First-principles data

| crystal | space group | system | theory | remark | result | observed |
|---|---|---|---|---|---|---|
| MoSi$_{4}$C$_{5}$ | P3m1, no. 156 | +2.4% [11$\bar{2}$0] uniaxial strain, lateral dimensions fixed | GFN1-xTB (tight binding) | - | density of states within about 0.2 eV of the Fermi level 0.293 states/eV per atom; energy relative to the unstrained cell 6.724 meV/atom; uniaxial stress, positive in tension 7.667 GPa | - |
| YRbOTe | Pmm2, no. 25 | (001)-plane biaxial strain: -0.75% | PET-OMat-S+D3(BJ) (machine-learned potential) | without LO-TO splitting | top optical phonon 396 cm-1 | - |
| MgAl intermetallic | R$\bar{3}$m, no. 166 | - | PBE+D3(BJ) | - | density of states within about 0.2 eV of the Fermi level 0.415 states/eV per atom; mean Fermi velocity 11.82 10⁵ m/s | - |
| NaYbS$_{2}$ (sodium ytterbium sulfide) | R$\bar{3}$m, no. 166 | uniaxially strained by +2% along [0001] | r²SCAN | - | mean transverse strain -0.326 % | - |
| MgO (magnesium oxide) | - | - | PET-OMAD-S+D3(BJ) (machine-learned potential) | - | volume 9.1 Å³/atom | volume = 9.31 Å³/atom (296 K, diffraction) |
| rock-salt PbTe | Fm$\bar{3}$m, no. 225 | - | PW91 | - | volume 35.2 Å³/atom | volume = 33.36 Å³/atom (120 K, diffraction) |
| Mg$_{4}$As$_{2}$O$_{9}$ | P$\bar{3}$c1, no. 165 | (0001)-plane biaxial strain: -2.4% | PET-OMAD-S (machine-learned potential) | - | volume 9.6 Å³/atom | - |
| HfNb$_{6}$N$_{7}$ (hafnium niobium nitride) | R$\bar{3}$m, no. 166 | - | PBEsol | - | energy of formation -1.32 eV/atom | - |